DFT results

[r2SCAN] Co3 Ge1 Ni4 in R-3m, no. 166: density = 9.23 g/cm^3, E_compound − E_competing phases = 114 meV/atom, cohesion energy = 4.60 eV atom⁻¹, electronic DOS g(EF) = 0.95 per eV per atom
[r2SCAN] N4 Nb3 in C2/m, no. 12: density = 6.91 g/cm^3, E_compound − E_competing phases = 58 meV/atom, cohesion energy = 6.65 eV atom⁻¹, electronic DOS g(EF) = 0.25 per eV per atom
[r2SCAN] Bi1 Ga3 O6 in Cmc21, no. 36: atomic volume = 13.0 A^3/atom
[r²SCAN+rVV10] Mo1 Se5 Ti1 V1 in P-1, no. 2: maximum on-site magnetic moment = 2.13 μ_B, saturation magnetization = 0.00 T, modulus of the electron spin polarization P(EF) = 42 %, energetic preference for ferromagnetism over the lowest-lying alternative ordering = -12 meV per magnetic atom
[r2SCAN] tantalum monofluoride in R-3m, no. 166: net spin moment = 0.00 μB/atom
[r2SCAN] Au1 Nb1 Sn2 in P-3, no. 147: net spin moment = 0.00 μB/atom
[r²SCAN+rVV10] As2 Au1 P1(110) surface in I-42d, no. 122: vacuum work function = 5.18 eV
[r²SCAN+rVV10] YCu5S4 in C2/m: net spin moment = 0.00 μB/atom
[r2SCAN] Co1 Fe2 Ni1(110) surface in P4/mmm, no. 123: vacuum work function = 4.80 eV
[r²SCAN+rVV10] SnIr2O7 in P21/c: density = 9.25 g/cm^3, E_compound − E_competing phases = 139 meV/atom, cohesion energy = 4.91 eV atom⁻¹
[r2SCAN] In1 N5 Ti3 in Cmcm, no. 63: net spin moment = 0.00 μB/atom
[r2SCAN] Se4 Sr2 Zr1 in P2/c, no. 13: net spin moment = 0.00 μB/atom
[PBEsol] Hf6 Mg3 N14 Na3 Ta2 in R3, no. 146: ΔEf = -1.36 eV atom⁻¹
[r2SCAN] ZrSnGe in Fdd2: atomic volume = 20.5 A^3/atom
[r²SCAN+rVV10] Ga2 S6 Si1 Zn1 in P63/mcm, no. 193: ΔEf = -0.60 eV atom⁻¹
[r²SCAN+U+rVV10] Bi1 Co1 Mn2 O6 in P-3m1, no. 164: atomic volume = 11.8 A^3/atom
[r2SCAN] chromium(III) selenide in P-31c, no. 163: atomic volume = 20.5 A^3/atom [measured: Cr2Se3 (R-3): volume = 19.49 Å³/atom (diffraction)]
[r2SCAN] Be3 Mn1 in Pm-3m, no. 221: ΔEf = -0.11 eV atom⁻¹
[r2SCAN] Al3 Mg1 O1 in P4/mmm, no. 123: density = 2.80 g/cm^3, E_compound − E_competing phases = 240 meV/atom, cohesion energy = 4.01 eV atom⁻¹, electronic DOS g(EF) = 0.22 per eV per atom
[r²SCAN+rVV10] Au2 Cu1 Ge1 P2 in P-1, no. 2: density = 9.20 g/cm^3, E_compound − E_competing phases = 50 meV/atom, cohesion energy = 3.91 eV atom⁻¹, electronic DOS g(EF) = 0.19 per eV per atom
[r2SCAN] Cr1 Ge2 V1 in C2/m, no. 12: ΔEf = -0.09 eV atom⁻¹
[r2SCAN] LuCu7O12 in Im-3: bulk elastic modulus = 213 GPa
[r2SCAN] N2 P2 Th3 in R-3m, no. 166: net spin moment = 0.00 μB/atom
[the learned potential PET-MAD, at its own relaxed structure and not DFT's] Y2Se3 in Immm: V0 (MLIP-relaxed structure) = 29.37 A^3/atom, MLFF-predicted E_form after MLFF relaxation = -2.196 eV atom⁻¹, ΔE_MLIP vs. competing phases (all phases MLIP-relaxed) = 15 meV/atom
[r2SCAN] Pt8ReO4(PO4)(SO4)6 in P-4: net spin moment = 0.00 μB/atom
[r2SCAN] C1 Mn1 Y1 in P42/nnm, no. 134: maximum on-site magnetic moment = 2.89 μ_B, saturation magnetization = 0.00 T, modulus of the electron spin polarization P(EF) = 0.00 %, energetic preference for ferromagnetism over the lowest-lying alternative ordering = -111 meV per magnetic atom
[r2SCAN] Ir2 Pt1 Ru1 W1 in C2/m, no. 12: ΔEf = -0.28 eV atom⁻¹
[HSEsol] Bi8 Br18 Ca21 in Fm-3m, no. 225: calculated Eg^dir = 2.16 eV, density = 4.07 g/cm^3, E_compound − E_competing phases = 28 meV/atom
[r2SCAN] CoAl2Si2 in C2/m: density = 4.03 g/cm^3, E_compound − E_competing phases = 75 meV/atom, cohesion energy = 4.46 eV atom⁻¹, electronic DOS g(EF) = 0.26 per eV per atom
[r²SCAN+rVV10] C1 N3 Ta1 in Pmn21, no. 31: atomic volume = 11.8 A^3/atom
[r2SCAN] I1 K3 O3 Te1(10-10) surface in P3, no. 143 (remark: perhaps lowered by a distortion): surface formation energy = 0.16 J/m2
[r²SCAN+rVV10] Ga1 Mo1 Nb1 O7 in Cm, no. 8: net spin moment = 0.00 μB/atom